{"formula": "YLu3Cu4C4", "sg": "Cmmm", "xc": "r2SCAN+D3(BJ)", "ΔH_f [eV per atom]": -0.3}
{"formula": "Ta-Fe compound TaFe3", "sg": "No. 225", "xc": "LDA", "remark": "doubtful: it includes the strain energy of another functional's geometry", "ΔH_f [eV per atom]": -0.1}
{"formula": "strontium cadmium chloride (SrCd2Cl6)", "sg": "No. 12", "xc": "HSE06", "ΔH_f [eV per atom]": -1.6}
{"formula": "Cd4S2SeTe", "sg": "No. 5", "xc": "PET-MAD-S 1.6+D3(BJ) (machine-learned potential)", "ΔH_f [eV per atom]": -0.7}
{"formula": "SrNi3O4", "sg": "Pm-3n", "xc": "r2SCAN", "ΔH_f [eV per atom]": -1.5}
{"formula": "MgCd5STe5", "sg": "No. 25", "xc": "HSE06", "ΔH_f [eV per atom]": -0.7}
{"formula": "Ti-Ni-Li compound Ti2NiLi5", "sg": "No. 139", "xc": "MACE-MPA-0 (machine-learned potential)", "ΔH_f [eV per atom]": 0.2}
{"formula": "Mo-Cu-Ru-Ni compound MoCu3RuNi3", "sg": "No. 38", "xc": "vdW-DF", "remark": "doubtful: it includes the strain energy of another functional's geometry", "ΔH_f [eV per atom]": 0.2}
{"formula": "PbSiGe2", "sg": "No. 38", "xc": "PET-OMat-S (machine-learned potential)", "ΔH_f [eV per atom]": 0.2}
{"formula": "Ta-Mn-Pd compound Ta2MnPd9", "sg": "No. 139", "case": "ordered I4/mmm structure with 56% unlike-atom pairs", "xc": "HSE06", "remark": "doubtful: it includes the strain energy of another functional's geometry", "ΔH_f [eV per atom]": -0.6}
{"formula": "Pt-Al-Pb compound PtAl4Pb", "sg": "No. 123", "xc": "r2SCAN+SOC", "ΔH_f [eV per atom]": -0.3}
{"formula": "hafnium vanadium nitride (Hf3VN)", "sg": "No. 221", "xc": "TM", "ΔH_f [eV per atom]": -0.7}
{"formula": "NiC2O4", "sg": "P21/c", "experiment": "formation enthalpy = -857.1 kJ/mol, or -1.269 eV/atom (National Bureau of Standards tables' recommended value)", "xc": "LDA", "remark": "doubtful: it includes the strain energy of another functional's geometry", "ΔH_f [eV per atom]": -1.2}
{"formula": "SnSr2O2S2", "sg": "No. 12", "xc": "MACE-MPA-0 (machine-learned potential)", "ΔH_f [eV per atom]": -2.0}
{"formula": "calcium yttrium selenide (CaYSe2)", "sg": "No. 166", "xc": "MS0", "ΔH_f [eV per atom]": -2.0}
{"formula": "ZrCoNiCu", "sg": "Pmmm", "xc": "HSE06", "ΔH_f [eV per atom]": -0.1}